First-principles data

Measurements on unstrained ScS (Fm-3m) find a volume of 17.23 Å³/atom (diffraction). Within PBEsol, rock-salt ScS (space group Fm3̄m) (ε_[001] = -0.75%, uniaxial) is found to have a mean atomic volume of 17 Å³/atom.
Within LDA, BiPbAu (space group P3m1) (cell parameters taken from AuSnBi) is found to have a computed energy gap of 0.0 eV.
Within LAK, InAlO3 (space group R3m) (-3.6% biaxial strain in the (11-20) plane, other dimensions held) is found to have a computed direct band gap of 3.873 eV.
When InP (zinc blende (B3), F-43m) is measured, the highest zone-centre phonon is 306.9 cm⁻¹ (confocal micro-Raman). Within GFN1-xTB (tight binding), rock-salt InP (space group Fm-3m) (remark: without LO-TO splitting) is found to have a maximum zone-center phonon frequency (no LO-TO splitting) of 237 cm⁻¹.
Experimentally, KNbO3 (orthorhombic, Amm2) has a thermal conductivity of 4 W/(m K). Within r²SCAN, rhombohedral KNbO3 (space group R3m) is found to have a min. optical phonon freq. at Γ (imag. as negative) of 185.2 cm⁻¹, a directionally averaged lattice thermal conductivity κ_L at room temperature of 9.423 W/(m K), a 300 K lattice thermal conductivity (LTC) transverse to the c axis of 9.782 W/(m K), a c-axis κ_lat at room temperature of 8.706 W/(m K) and a Tr(κ_L)/3 at room temperature with zero isotopic mass variance of 9.482 W/(m K).
Cu₃Ba₂S₅ (space group Cmmm) (+1% equibiaxial strain in (001)) was studied in optB86b-vdW, where its computed energy gap equals 0.0 eV.
double perovskite NbAlSr₂O₆ (under biaxial strain of +2% in the (001) plane, other dimensions fixed) was studied in TASK, where its computed direct band gap equals 3.806 eV.
Within MS-PBEl, CuNb₂ (space group P4/nmm) (cell parameters taken from Nb₂Au) is found to have a density of states within about 0.2 eV of the Fermi energy of 0.821 states/eV per atom.
Within r²SCAN, Zn₂MgSrH₄F₄ (space group Cmmm) (remark: doubtful: the cell and its end members may not have kept one structure) is found to have an enthalpy of mixing ΔH_mix from the Cmmm end members SrMgZn₂F₈ and SrMgZn₂H₈ of -19.65 meV atom⁻¹.
Within MS-B86bl, Ag₅Pd (space group Cmmm) (+0.8% equibiaxial strain in (100)) is found to have a density of states within about 0.2 eV of the Fermi energy of 0.273 states/eV per atom.
Within vdW-DF3-opt1, sphalerite (ZnS) (-0.8% equibiaxial strain in (110)) is found to have a strain energy per atom of 1.147 meV atom⁻¹ and an average of the two in-plane principal stresses (tension taken as positive) of -1.170 GPa.
Within LDA, Ga₂Sr₃Se₆ (space group I4/mmm) is found to have a mean atomic volume of 26 Å³/atom.
Co₂LaGe₂ (space group I4/mmm) (cell parameters taken from LaAu₂Ge₂) was studied in r²SCAN, where its density of states within about 0.2 eV of the Fermi energy equals 0.587 states/eV per atom, its spin polarization near E_F equals -16.00 % and its maximum local spin moment equals 1.595 μ_B.
chalcopyrite GaCuTe₂ (space group I4̄2d) (+3% [110] uniaxial strain, lateral dimensions fixed) was studied in MACE-MPA-0+D3(BJ) (machine-learned potential) (remark: without LO-TO splitting), where its maximum zone-center phonon frequency (no LO-TO splitting) equals 196 cm⁻¹.
chalcopyrite CuBS₂ (+2.25% equibiaxial strain in (100)) was studied in PET-OMAD-S (machine-learned potential), where its strain energy per atom equals 7.476 meV atom⁻¹ and its average of the two in-plane principal stresses (tension taken as positive) equals 3.845 GPa.
Within AM05, ZnLiNaSe₂ (space group P3m1) (remark: without LO-TO splitting) is found to have a maximum zone-center phonon frequency (no LO-TO splitting) of 380 cm⁻¹.
LiTa₂ (space group P2₁/m) was studied in MACE-MPA-0 (machine-learned potential) (remark: without LO-TO splitting), where its maximum zone-center phonon frequency (no LO-TO splitting) equals 353 cm⁻¹.
TaAlO₄ (space group F4̄3m) (cell parameters taken from GaTaO₄) was studied in r²SCAN, where its ⟨d_NN⟩ equals 1.801 angstrom and its avg. NN distance at the Al site (4 neighbors) equals 1.789 angstrom.
Within MACE-MPA-0 (machine-learned potential), AlNiPt₂ (space group P4/mmm) is found to have a ΔH_f of -0.7 eV atom⁻¹.
BaSbAs (space group P2₁/m) was studied in LDA, where its computed energy gap equals 0.0 eV.
B3N2P (space group Imm2) (+3.6% biaxial strain in the (100) plane, other dimensions held) was studied in HSE06, where its computed energy gap equals 1.3 eV.
Hf₃Te₅Se (space group R3) (cell parameters taken from Ti₃Te₅Se) was studied in rVV10, where its density of states within about 0.2 eV of the Fermi energy equals 0.324 states/eV per atom.
ZnCu₂CdBa (space group F222) was studied in PET-MAD-S 1.6 (machine-learned potential), where its mean atomic volume equals 22 Å³/atom.
AlMn₂B₂ MAB phase (space group Cmmm) (ε_[100] = -2%, uniaxial) was studied in PBEsol, where its net spin moment equals 0.2 μB per atom.
Within PET-OMAD-S (machine-learned potential), RuIr (space group Pmma) is found to have a modulus of rigidity (Hill average) of 194.4 GPa, a Hill-averaged Young's modulus of 491.6 GPa, a highest Gamma-point phonon wavenumber of the calculated cell of 238.6 cm⁻¹, a mixing energy relative to Ru and Ir in the P63/mmc structure of -69.15 meV atom⁻¹, an isotropic Poisson ratio (VRH) of 0.264 and a v_L (polycrystal) of 5.833 km/s.
As measured, PbO2 (P42/mnm) at ambient pressure has a volume of 13.88 Å³/atom (diffraction). Within AM05, PbO2 (space group C2/m) (at 12 GPa) is found to have a mean atomic volume of 12 Å³/atom.
ZrLi₂Cs₂Se₄ (space group C222) was studied in TASK, where its computed energy gap equals 3.6 eV.
Experimentally, Mg2Si (Fm-3m) has a volume of 21.22 Å³/atom (diffraction). Within LDA, β-Mg₂Si is found to have a mean atomic volume of 21 Å³/atom.
Within LDA, Ir₄GeSi (space group P4/mmm) (cell parameters taken from Ni₄GeSi) is found to have a computed energy gap of 0.0 eV.
Within HSE06, PdZn5 (space group P2/m) is found to have a computed energy gap of 0.0 eV.
Within PBEsol, LiNa₃Cl₃Br (space group P4/mmm) is found to have a speed of sound (shear waves, polycrystal) of 2.492 km/s and a Debye temperature from elastic constants of 294.8 K.
Within HISS, B₅Bi₂As₂Sb (space group R3m) is found to have a computed direct band gap of 1.573 eV and a m_h* (harmonic average over directions) of 0.193 m_0.